DFT results

| compound | space group | case | measured | theory | remark | calculated electronic band gap [eV] |
|---|---|---|---|---|---|---|
| TiMnCoGe | #216 | - | - | PBEsol | doubtful: the gap is so narrow that the bands may be crossed or inverted | 0.1 |
| MoCo₂ | #71 | +2% (001) biaxial strain | - | r2SCAN+rVV10 | - | 0.0 |
| In₃Ga₂P₄As | #44 | -1% (001) biaxial strain | - | DD-r2SCANH | - | 1.5 |
| zinc-blende aluminum nitride | - | - | band gap 5.4 eV (zincblende, 0 K) | evGW@r2SCAN | - | 5.6 |
| germania | #87 | - | GeO2 (rutile, P42/mnm): band gap 4.68 eV (10 K, optical absorption) | r2SCAN+D3(BJ) | - | 3.8 |
| CdHg3S4 | I-42m | - | - | PBEsol | - | 0.0 |
| Li₂CdSnBr₆ | #146 | -0.75% (10-10) biaxial strain | - | HSE06 | - | 3.3 |
| K₂NaH₂F | #8 | -2.4% (001) biaxial strain | - | DD-RSH-CAM | - | 6.7 |
| SrMg2F6 | P-31m | - | - | LDA | - | 7.1 |
| Mg2Sc2Cu3Zn | P-4m2 | - | - | HSE06 | - | 0.0 |
| MgHgGe₂As₄ | #82 | ε = +2.4% along [001], all other strain components zero | - | r2SCANh | - | 0.7 |
| RbO₂Cl | #63 | -0.5% (001) biaxial strain | - | N12-SX | - | 4.4 |
| Ta3V2 | I4/mmm | - | - | HLE17 | - | 0.0 |
| Ba₂SrNiO₄ | #15 | - | - | GW (G0W0@r2SCAN) | - | 2.8 |
| HfSeTe | #156 | 3 GPa | - | HSE06 | - | 0.0 |
| HgSn | Pm-3m | - | HgSn (phase not stated): band gap 0 eV (a metal, no gap) | vdW-DF3-opt2 | - | 0.0 |
| MgZnSb₂O₇ | #5 | - | - | HSEsol | - | 3.6 |
| InAlS2 | Ima2 | - | - | r2SCAN | - | 1.5 |
| Zr₃N | #182 | - | - | r2SCAN+SOC | - | 0.0 |
| HfLuB₄ | #47 | - | - | HSE06 | - | 0.0 |
| Ta4GaC2P | P-6m2 | - | - | HSEsol | - | 0.0 |
| LiCaRuGa₃ | #160 | +1.5% (0001) biaxial strain | - | r2SCAN+SOC | - | 0.0 |
| PbV2O6 | C2/m | - | PbV2O6 (Pnma): band gap 2.6 eV | HSEsol | - | 3.3 |
| HfP₂O₆F₂ | #164 | - | - | rVV10 | - | 4.7 |
| TaZr₂W₃C₃ | #156 | - | - | r2SCAN | - | 0.0 |
| FeNiSb | #189 | - | - | PBEsol | not the ground state | 0.0 |
| YScO3 | Imma | at 15 GPa | YScO3 (phase not stated): band gap 5.8 eV (film, co-sputtered on Ge) | HSE06 | - | 5.5 |
| Cu3Zr2TiN6 | C2/m | - | - | LDA | - | 0.0 |
| Al7PAs5Sb | R3m | - | - | PBEsol | - | 0.3 |
| RbScCdF₆ | #149 | - | - | HSE06 | - | 7.3 |
| MgCdHg₄Te₆ | #156 | +1.5% (0001) biaxial strain | - | MS2 | - | 0.0 |
| Ta₃MoGa₂C₂ | #156 | - | - | HSE06 | - | 0.0 |